Computed values

Calculations on caesium hexachlorogermanate (Cs2GeCl6) (space group Fm-3m, cubic) with HSE yield a calculated least direct gap of 3.30 eV.

In the lab, Sb2SeS2 (alloy, Pnma) shows a band gap of 1.42 eV (film, optical transmission). Calculations on Sb2SeS2 (space group P21/m) (no spin) with HSE06+D3 yield a calculated least direct gap of 0.79 eV and a density of 5.33 g/cm³.

Calculations on Cu2ScTe3 (space group C2/m) with r²SCAN yield a lowest frequency by r2SCAN among the optical phonons at the zone's centre and the waves that double the cell of 21 cm⁻¹.

Experiment gives InP (zincblende, F-43m) a work function of 4.65 eV. Calculations on a (210) slab of rock-salt indium(III) phosphide with r²SCAN yield a work function of 4.7 eV.

With r²SCAN, we obtain for Ba2SrZn2P4 (space group C2/m, monoclinic) a net magnetic moment of 0.0 μB per atom.

With Meep, on r²SCAN with the gap of HSE06, we obtain for orthorhombic calcium bismuth tantalate a wire-grid extinction ratio at 248 nm of 4.3 dB and a wire-grid transmittance at 248 nm of 86 %.

With r²SCAN, with independent particles, we obtain for L12 LiAl3 a film's extinction coefficient k at 193 nm of 2.09, a film's refractive index n at 193 nm of 0.22 and a thickness for an optical density of 3 at 193 nm of 58 nm.

Calculations on a (11-21) slab of LaPt2B (space group P6_222, hexagonal) with r²SCAN yield a surface energy of 1.3 J/m².

Calculations on Zn2InSbO6 (space group R3) with HSE yield a net magnetic moment of 0.0 μB per atom.

Calculations on InSiS3 (space group P-31m) with Boltzmann equation in r²SCAN+rVV10 yield a share of the lattice thermal conductivity that is tunnelling between modes at 300 K by the Boltzmann equation in r2SCAN of 2.69 % and a mean width of the phonons, as a share of their frequency, at 300 K by the Boltzmann equation in r2SCAN of 1.87 %.

With r²SCAN, we obtain for Sc4PtGe3 (space group Pmm2, orthorhombic) a net magnetic moment of 0.0 μB per atom.

With r²SCAN, we obtain for a (10-13) slab of Ti2Mn4Al3 (space group P-3m1, trigonal) a surface energy of 1.7 J/m².

With r²SCAN, we obtain for a (130) slab of Hf3SiN (space group Cmcm, orthorhombic) a work function of 3.9 eV.

Experimentally, In2O3 (Ia-3) has a thermal conductivity of 10 W/(m K) (ceramic, 298 K, approximate value). Calculations on In2O3 (space group Pbcn) with Boltzmann equation in r²SCAN yield a share of the lattice thermal conductivity that is tunnelling between modes at 300 K by the Boltzmann equation in r2SCAN of 3.59 %, a ratio of the best direction's lattice thermal conductivity to the worst's at 300 K by the Boltzmann equation in r2SCAN of 1.02, a lattice thermal conductivity in its worst direction at 300 K by the Boltzmann equation in r2SCAN of 11.70 W/(m K), a mean width of the phonons, as a share of their frequency, at 300 K by the Boltzmann equation in r2SCAN of 1.89 % and a mean lattice thermal conductivity in r2SCAN at 300 K of 11.82 W/(m K).

With r²SCAN, we obtain for Ba3Mo2O9 (space group R-3c, rhombohedral) an electronic permittivity by r2SCAN of 4.13.

With r²SCAN+rVV10, we obtain for SrAs2P (space group C2/m, monoclinic) a bulk modulus of 49 GPa.